{"formula": "orthorhombic CdZnSeTe", "sg": "#25", "case": "1 + 1 superlattice", "xc": "GW (G0W0 from PBEsol)", "calculated energy band gap [eV]": 1.24}
{"formula": "BiSbSe3", "case": "2D sheet, two layers, parallel, Se over Se", "xc": "LDA", "calculated energy band gap [eV]": 0.40}
{"formula": "Ba2Bi", "sg": "I4/mmm", "xc": "PBEsol", "calculated energy band gap [eV]": 0.00}
{"formula": "orthorhombic Cd4SSe2Te", "sg": "#47", "xc": "HSEsol", "calculated energy band gap [eV]": 0.00}
{"formula": "AlSb", "sg": "F-43m", "xc": "GW (G0W0 from PBEsol)", "calculated energy band gap [eV]": 1.67, "lab value": "band gap = 1.6 eV"}
{"formula": "monoclinic CdPb3Se4", "sg": "#12", "xc": "HSE06@PBE", "calculated energy band gap [eV]": 1.24}
{"formula": "Bi3N4", "case": "2D sheet, two layers, turned 180°, N over N", "xc": "PBE+D3(BJ)", "calculated energy band gap [eV]": 0.00}
{"formula": "gamma-Ni3Mo", "xc": "AM05", "calculated energy band gap [eV]": 0.00}
{"formula": "AlGaAsSb", "sg": "Pm", "case": "1 + 1 superlattice", "xc": "PBEsol", "calculated energy band gap [eV]": 0.00}
{"formula": "Sr2ZrSnO6", "sg": "P4/mmm", "xc": "GW (G0W0 from PBE)", "calculated energy band gap [eV]": 5.00}
{"formula": "LaThZn4", "sg": "Pmma", "case": "2 + 2 superlattice", "xc": "PBEsol", "calculated energy band gap [eV]": 0.00}
{"formula": "MgVP2", "sg": "P63/mmc", "xc": "r2SCAN", "calculated energy band gap [eV]": 0.00}
{"formula": "Mo2S3Se", "sg": "P3m1", "xc": "GFN1-xTB (tight binding)", "remark": "doubtful: it relaxed to a cell whose proportions differ from the given one's by over 8%", "calculated energy band gap [eV]": 0.75, "lab value": "Mo2S3Se (alloy, P63/mmc): optical gap = 1.79 eV (1 layer, photoluminescence)"}
{"formula": "rhombohedral sodium niobate", "sg": "#161", "xc": "HSE06", "calculated energy band gap [eV]": 4.23, "lab value": "NaNbO3 (Pbcm): band gap = 3.26 eV"}
{"formula": "NbSSe", "case": "sheet, two layers, parallel, Se over S", "xc": "rSCAN", "calculated energy band gap [eV]": 0.00}
{"formula": "Th2N2BrCl", "sg": "P21/m", "case": "2 + 2 superlattice", "xc": "PBEsol", "calculated energy band gap [eV]": 2.31}
{"formula": "GeSSe", "case": "2D sheet, two layers, turned 180°, S over Se", "xc": "r2SCAN+D3(BJ)", "remark": "doubtful: so small a gap may close between the k-points", "calculated energy band gap [eV]": 0.05}
{"formula": "orthorhombic scandium niobate", "sg": "#65", "xc": "PBE0", "calculated energy band gap [eV]": 4.33, "lab value": "ScNbO4 (monoclinic wolframite-type, P2/c): band gap = 4.8 eV (powder, UV-vis diffuse reflectance)"}
{"formula": "trigonal Y2LuLaO6", "sg": "#156", "case": "2 + 2 superlattice", "xc": "HSE06@PBE", "calculated energy band gap [eV]": 5.56}
{"formula": "orthorhombic Ga3In3P2As2Sb2", "sg": "#25", "case": "1 + 1 superlattice", "xc": "HSE06", "calculated energy band gap [eV]": 0.60}
{"formula": "monoclinic ZnMgPI", "sg": "#6", "case": "3 + 3 superlattice", "xc": "PBE0@PBE", "calculated energy band gap [eV]": 2.47}
{"formula": "GaInSeTe", "case": "2D sheet, two layers, turned 180°, Se over In", "xc": "PBE+D3(BJ)", "calculated energy band gap [eV]": 0.21}
{"formula": "trigonal WTiC", "sg": "#156", "xc": "BLYP", "calculated energy band gap [eV]": 0.00}
{"formula": "tetragonal ordered Mg0.5Zn0.5O", "sg": "#115", "xc": "PBE+D3", "calculated energy band gap [eV]": 1.87, "lab value": "Mg0.5Zn0.5O (alloy): band gap = 4.5 eV (film, metastable solid solution)"}
{"formula": "platinum dioxide", "case": "2D sheet, two layers, parallel, O over a deeper O", "xc": "HSE06@PBE", "calculated energy band gap [eV]": 3.00}
{"formula": "PbFCl-type BaFI", "xc": "PBEsol", "calculated energy band gap [eV]": 3.95}
{"formula": "zinc-blende AlP", "sg": "F-43m", "xc": "HSE06@PBE", "calculated energy band gap [eV]": 2.31, "lab value": "band gap = 2.4 eV (cubic, 298 K)"}
{"formula": "trigonal Cd4SrBaAs4", "sg": "#164", "case": "2 + 2 superlattice", "xc": "r2SCAN", "calculated energy band gap [eV]": 0.66}
{"formula": "tetragonal Zn4S2TeSe", "sg": "#115", "case": "3 + 3 superlattice", "xc": "HSE06@PBE", "calculated energy band gap [eV]": 1.93}
{"formula": "monoclinic Al2In2As3Sb", "sg": "#5", "xc": "PBEsol+D3(BJ)", "calculated energy band gap [eV]": 0.46}
{"formula": "monoclinic Sn2Ge2SSe3", "sg": "#6", "case": "2 + 2 superlattice", "xc": "HSE06@PBE", "calculated energy band gap [eV]": 0.90}
{"formula": "molybdenum diselenide", "case": "2D sheet, two layers, turned 180°, Se over Mo", "xc": "LDA", "calculated energy band gap [eV]": 1.09}